Computed values

TcLa$_2$O$_5$ [P2$_1$/c, no. 14] / HSE06 / calculated smallest valence-to-conduction band separation at the same k-point 3.14 eV / density ρ 7.16 g/cm³ / energy relative to competing phases -5 meV atom⁻¹
LiNbO3-type ZnSnO3 [R3c] / HSE06 / calculated smallest valence-to-conduction band separation at the same k-point 3.15 eV; vs experiment: band gap = 3.4 eV
ZrAlMnO$_5$ [Cmc2$_1$, no. 36] / HSE06 / calculated smallest valence-to-conduction band separation at the same k-point 3.57 eV / density ρ 4.48 g/cm³
Mg$_3$GeO$_5$ [R$\bar{3}$m, no. 166] / r²SCAN / calculated smallest valence-to-conduction band separation at the same k-point 4.27 eV
Ag2TaSbO6 [R-3] / HSE06 / calculated smallest valence-to-conduction band separation at the same k-point 3.75 eV
cobalt bromide (CoBr$_2$) [Pnma, no. 62] / HSE06 / calculated smallest valence-to-conduction band separation at the same k-point 3.55 eV; vs experiment: CoBr2 (P-3m1): band gap = 3.0 eV (film, 1 layer, scanning tunnelling spectroscopy)
thallium orthosilicate (Tl$_4$SiO$_4$) [I4$_1$/a, no. 88] / HSE06 / calculated smallest valence-to-conduction band separation at the same k-point 3.12 eV / calculated band gap including spin-orbit coupling 2.97 eV
cubic STO [Pm$\bar{3}$m, no. 221] / HSE06 / calculated smallest valence-to-conduction band separation at the same k-point 3.71 eV; vs experiment: smallest direct gap = 3.74 eV (photoelectrolysis quantum efficiency)
strontium hexafluorotitanate (SrTiF$_6$) [R$\bar{3}$m, no. 166] / HSE06 / calculated smallest valence-to-conduction band separation at the same k-point 6.71 eV
rocksalt chromium mononitride / r²SCAN / calculated smallest valence-to-conduction band separation at the same k-point 0.65 eV
Hf$_2$O$_6$C [P321, no. 150] / HSE06 / calculated smallest valence-to-conduction band separation at the same k-point 6.31 eV
VCu$_3$O$_6$ [P$\bar{1}$, no. 2] / HSE06 / calculated smallest valence-to-conduction band separation at the same k-point 1.70 eV / density ρ 4.91 g/cm³
Cs$_8$CrO$_5$N$_9$F [P1, no. 1] / r2SCAN+rVV10 / calculated smallest valence-to-conduction band separation at the same k-point 0.76 eV
HgMnS2 [I-42d] / HSE06 / calculated smallest valence-to-conduction band separation at the same k-point 2.05 eV
chlorine trifluoride (ClF$_3$) [Cmc2$_1$, no. 36] / HSE06 / calculated smallest valence-to-conduction band separation at the same k-point 4.86 eV
Bi2MnSnS6 [P21] / r2SCAN+rVV10 / calculated smallest valence-to-conduction band separation at the same k-point 0.71 eV